Calculated properties

formula	space group	theory	remark	enthalpy of formation [eV atom⁻¹]	measured
InAlAs2	P3m1	r²SCAN	-	-0.48	-
Sr2TiN2Cl2	I4/mmm	SevenNet-0 (machine-learned potential)	-	-1.74	-
HfLi5P3	#15	LDA	doubtful: it includes the strain energy of another functional's geometry	-0.80	-
FeB-type manganese monoboride	-	PBE	doubtful: it includes the strain energy of another functional's geometry	-0.51	formation enthalpy = -75.3 kJ/mol (orthorhombic, 298.15 K)
AgTlTe2	I-4m2	r²SCAN+rVV10	doubtful: it includes the strain energy of another functional's geometry	-0.04	formation enthalpy = -62.1 kJ/mol (298 K, EMF)
ordered W0.5Mo0.5Se2	#187	PET-MAD-S 1.6+D3(BJ) (machine-learned potential)	-	-0.69	-
MnGe3Se3Te	#123	MACE-MPA-0 (machine-learned potential)	not the ground state	-0.20	-
ordered Sc0.875In0.125N	#65	PBE	doubtful: it includes the strain energy of another functional's geometry	-1.67	-
ordered Sn0.5Si0.5O2	#166	SCAN	doubtful: it includes the strain energy of another functional's geometry	-2.03	-
NbCuO3	#161	r²SCAN	-	-2.15	-
Ti2SnPb3O9	#99	PBE	-	-2.01	-
Ni9PtRu2	#123	r²SCAN	doubtful: it includes the strain energy of another functional's geometry	0.04	-
Al2YLuO6	#123	PBEsol	-	-3.21	-
ordered Sc0.5In0.5N	#166	SevenNet-l3i5 (machine-learned potential)	-	-0.82	-
InGaAsSb	R3m	PBE	-	-0.14	-
ordered Cd0.8Zn0.2Se	#44	PET-MAD-S 1.6 (machine-learned potential)	-	-0.78	-